First-principles data

formula; space group; system; theory; remark; result; experimental value
K2Au3Si4O8; Pmmm, no. 47; -; DFT (r2SCAN); -; volume 19.3 Å³/atom; -
SrCa2O3; Fddd, no. 70; -; DFT (r2SCAN); -; net moment 0.00 μB/atom; -
SrLa6Mn4Fe3GaO24; R3, no. 146; -; hybrid DFT (HSE06); -; energy of formation -2.56 eV/atom; -
CuZn2NiS4; I-42m, no. 121; -; hybrid DFT (HSE06); -; computed least direct gap 0.82 eV; -
Cs20IrAs3S16F8; Amm2; -; HSEsol; -; "density 3.67 g/cm³; energy above competing phases 83 meV/atom"; -
LiBiO3; Pnna; -; r2SCAN+rVV10; -; volume 12.0 Å³/atom; -
ScAl3N4; Cm; -; hybrid DFT (HSE06); -; computed least direct gap 5.11 eV; -
calcium scandate (CaSc2O4); Fd-3m, no. 227; -; DFT-PBEsol; -; "shear modulus 51 GPa; Young's modulus 137 GPa"; -
(NH4)4KMgZn6In2F21; P1, no. 1; (-112) surface; DFT (r2SCAN); -; surface energy 0.43 J/m2; -
PdIn2; Pm-3m, no. 221; neutral Pd vacancy (V_Pd), palladium-rich environment; DFT (r2SCAN); -; defect formation energy 0.86 eV; -
Cd(HF)F2·H2O; Cmc2_1, no. 36; (010) surface; r2SCAN+rVV10; -; "semilocal ionisation energy 8.83 eV; semilocal electron affinity 4.50 eV"; -
CuAg5; P-62m, no. 189; -; DFT (r2SCAN); -; bulk modulus 109 GPa; -
Mn2Os3Si; Immm, no. 71; (100) surface, slab: large; learned potential, on a structure that it relaxed and DFT didn't; -; "adsorption energy of N by a learned potential, on a structure that it relaxed and DFT didn't -0.95 eV; adsorption energy of O by a learned potential, on a structure that it relaxed and DFT didn't -0.67 eV; adsorption energy of N less that of O by a learned potential, on a structure that it relaxed and DFT didn't -0.28 eV"; -
Mg2Mo3O8; P63mc; (11-20) surface; DFT (r2SCAN); -; surface energy 1.47 J/m2; -
Ti8TaW11N20; Pm, no. 6; (10-2) surface; DFT (r2SCAN); -; surface energy 2.72 J/m2; -
2H-aluminum phosphide; -; -; hybrid DFT (HSE06); -; "computed least direct gap 3.21 eV; density 2.34 g/cm³; energy above competing phases -563 meV/atom"; "AlP (F-43m): smallest direct gap 3.62 eV (experimental value from Madelung's handbook); AlP (cubic, F-43m): density 2.4 g/cm³ (300 K)"
MoO(PO4); P4/n, no. 85; -; DFT (r2SCAN); -; energy of formation -2.23 eV/atom; -
OsRh2Pt; I4/mmm; -; DFT (r2SCAN); -; net moment 0.00 μB/atom; -
Ti2SnSb3; Fmm2; -; DFT (r2SCAN); -; net moment 0.00 μB/atom; -
La12AlGe8Si3; Amm2, no. 38; (001) surface; DFT (r2SCAN); on the second side of (001), next to Al and La; "barrier to splitting adsorbed N2 in r2SCAN 0.79 eV; energy of N2's fragments side by side in r2SCAN -2.85 eV"; -
LaSi2N3Cl2; R32, no. 155; -; DD-RSH-CAM with spin-orbit coupling; -; computed band gap 5.21 eV; -
CsHf8N10; R-3m; -; r2SCAN+rVV10; -; volume 14.4 Å³/atom; -
InAlN2; Pmc2_1, no. 26; -; DD-RSH-CAM with spin-orbit coupling; -; computed excess of the least direct gap over the band gap by DD-RSH-CAM 0.00 eV; -
BiTa3O9; Pnma, no. 62; start: r²SCAN; GW (G₀W₀@r2SCAN); -; computed band gap 4.42 eV; -
ScHfN2; P-3m1; (01-11) surface; DFT (r2SCAN); -; work function 3.55 eV; -
PtIn2O4; P2_1/c, no. 14; -; r2SCAN+rVV10; -; bulk modulus 168 GPa; -
PbLaS; P4/nmm, no. 129; -; r2SCAN+rVV10; -; energy of formation -1.57 eV/atom; -
W3Ni4Pt2; Immm; -; revTPSS; -; energy of formation -0.17 eV/atom; -
ScGeTe3; R-3, no. 148; -; hybrid DFT (HSE06); -; computed band gap 1.10 eV; -
Mg24Pt16Zn9; R3m; -; DFT (r2SCAN); -; energy of formation -0.68 eV/atom; -
Tl2TiO5; Pnma; -; hybrid DFT (HSE06); -; "computed least direct gap 1.88 eV; computed band gap with spin-orbit coupling 1.88 eV"; -
Th3P4-type Th3As4; -; -; r2SCAN+rVV10; -; "shear modulus 58 GPa; Young's modulus 146 GPa"; -